Computed values

| compound | symmetry | case | functional | remark | result | experimental value |
|---|---|---|---|---|---|---|
| Al7P4As2Sb | R3m, rhombohedral | neutral As-on-Al antisite (site 7 of 7), 56 atoms/cell | HSE06 hybrid DFT | - | theoretical largest spacing between adjacent energy levels near the Fermi level 0.321 eV; theoretical E_LUMO − E_HOMO 0.321 eV | - |
| W2CuSrO8 | P-1, triclinic | substitutional Ba impurity at the Sr site, 1/4 substitution | HSE06 hybrid DFT | doubtful | theoretical largest spacing between adjacent energy levels near the Fermi level 3.118 eV | - |
| Pb5Mg2S5Se2 | Cm, monoclinic | neutral Se-on-Pb antisite (site 5 of 5), 42 atoms/cell | optB86b-vdW | - | theoretical largest spacing between adjacent energy levels near the Fermi level 0.392 eV; theoretical E_LUMO − E_HOMO 0.392 eV | - |
| Al2InSb3 | Pm, monoclinic | - | evGW0@r2SCAN | - | theoretical largest spacing between adjacent energy levels near the Fermi level 1.460 eV; theoretical E_LUMO − E_HOMO 1.460 eV | - |
| Ga8P3As5 | Cm, monoclinic | - | HSE06 hybrid DFT | - | theoretical largest spacing between adjacent energy levels near the Fermi level 1.857 eV; theoretical E_LUMO − E_HOMO 1.857 eV | - |
| FrCu3S2 | P-3m1 | neutral Fr vacancy, 36-atom cell | r2SCAN+D3(BJ)-ATM | - | theoretical largest spacing between adjacent energy levels near the Fermi level 1.919 eV; theoretical E_LUMO − E_HOMO 0.000 eV | - |
| delafossite CuYO2 | R-3m, rhombohedral | - | evGW@r2SCAN | - | theoretical largest spacing between adjacent energy levels near the Fermi level 4.288 eV; theoretical E_LUMO − E_HOMO 4.288 eV | CuYO2 (phase not stated): optical gap 3.5 eV |
| LiH2SeI | Pmma, orthorhombic | neutral vacancy on the I sublattice, 40 atoms/cell | HSE06 hybrid DFT | - | theoretical largest spacing between adjacent energy levels near the Fermi level 1.889 eV; theoretical E_LUMO − E_HOMO 1.424 eV; M_tot per cell 1 μB; highest spin moment of any atom 0.064 μB | - |
| Sn4Ge4S3Se5 | Pm | Te substituting for S (site 2 of 3), 1 in 6 | HSE06 hybrid DFT | - | theoretical largest spacing between adjacent energy levels near the Fermi level 1.253 eV; theoretical E_LUMO − E_HOMO 1.253 eV | - |
| FeRuMg2O6 | R3, rhombohedral | neutral Li interstitial defect, 40 atoms/cell | r2SCAN meta-GGA | doubtful | theoretical largest spacing between adjacent energy levels near the Fermi level 0.441 eV; theoretical E_LUMO − E_HOMO 0.158 eV | - |
| K2GeCl6 | I4/m, tetragonal | neutral vacancy on the K sublattice, 36 atoms/cell | r2SCAN meta-GGA | doubtful: the moment doesn't fit the electron count, so bands are partly filled on this k-mesh | theoretical largest spacing between adjacent energy levels near the Fermi level 2.325 eV; theoretical E_LUMO − E_HOMO 0.000 eV | - |
| ringwoodite (Mg2SiO4) | - | - | RS-DDH | - | theoretical largest spacing between adjacent energy levels near the Fermi level 8.639 eV; theoretical E_LUMO − E_HOMO 8.639 eV | Mg2SiO4 (forsterite, Pnma): band gap 8.8 eV |
| Zn5CdTe6 | P3m1, trigonal | neutral vacancy on the Zn sublattice (site 5 of 5), 36 atoms/cell | DFT-LDA | doubtful | theoretical largest spacing between adjacent energy levels near the Fermi level 0.762 eV | - |
| LiAg2SbS4 | I-4 | neutral S vacancy, 32-atom cell | HSE06 hybrid DFT | - | theoretical largest spacing between adjacent energy levels near the Fermi level 1.738 eV; theoretical E_LUMO − E_HOMO 1.738 eV | - |
| monazite-type CaSO4 | P2_1/c, monoclinic | neutral O interstitial, 24 atoms/cell | DFT (PBEsol) | - | theoretical largest spacing between adjacent energy levels near the Fermi level 4.658 eV; theoretical E_LUMO − E_HOMO 4.658 eV | - |
| AlGa2InP4 | I-4, tetragonal | - | r2SCAN meta-GGA | - | theoretical largest spacing between adjacent energy levels near the Fermi level 1.946 eV; theoretical E_LUMO − E_HOMO 1.946 eV | - |
| TlRbS | R3m, rhombohedral | - | DD-r2SCANH | - | theoretical largest spacing between adjacent energy levels near the Fermi level 2.852 eV; theoretical E_LUMO − E_HOMO 2.852 eV | - |
| BiTaO4 | P-1 | As substituting for Bi (site 1 of 2), 1 in 4 | HSE06 hybrid DFT | - | theoretical largest spacing between adjacent energy levels near the Fermi level 4.167 eV; theoretical E_LUMO − E_HOMO 4.167 eV | undoped BiTaO4 (P-1): band gap 3.06 eV (powder, UV-vis diffuse reflectance) |
| GeSi2 | P63/mmc | P substituting for Si (next to 4 Si), 1 in 24 | HSE06 hybrid DFT | - | theoretical largest spacing between adjacent energy levels near the Fermi level 0.289 eV; theoretical E_LUMO − E_HOMO 0.000 eV; M_tot per cell 1 μB; highest spin moment of any atom 0.040 μB | - |
| Ti5Pt5Ge3Si2 | R3m | - | r2SCANh | - | theoretical largest spacing between adjacent energy levels near the Fermi level 1.653 eV; theoretical E_LUMO − E_HOMO 1.653 eV | - |
| TiO2-II | Pbcn | Ag substituting for Ti, 25% Ag | WC | doubtful: the moment doesn't fit the electron count, so bands are partly filled on this k-mesh | theoretical largest spacing between adjacent energy levels near the Fermi level 1.458 eV; theoretical E_LUMO − E_HOMO 0.000 eV | TiO2 (Pbcn): band gap 3.18 eV (powder, nanostructure, valence-loss EELS and UV-VIS diffuse reflectance) |
| GaSc3O6 | R-3, rhombohedral | substitutional Zn impurity at the Ga site (site 1 of 2), 1/4 substitution | M05 | - | theoretical largest spacing between adjacent energy levels near the Fermi level 5.233 eV; M_tot per cell 1 μB; highest spin moment of any atom 0.153 μB | - |
| Sr2SnF8 | C2/m | - | r2SCAN meta-GGA | - | theoretical largest spacing between adjacent energy levels near the Fermi level 5.470 eV; theoretical E_LUMO − E_HOMO 5.470 eV | - |
| AlGaN2 | P3m1, trigonal | - | HSE06 hybrid DFT | - | theoretical largest spacing between adjacent energy levels near the Fermi level 3.884 eV; theoretical E_LUMO − E_HOMO 3.884 eV | - |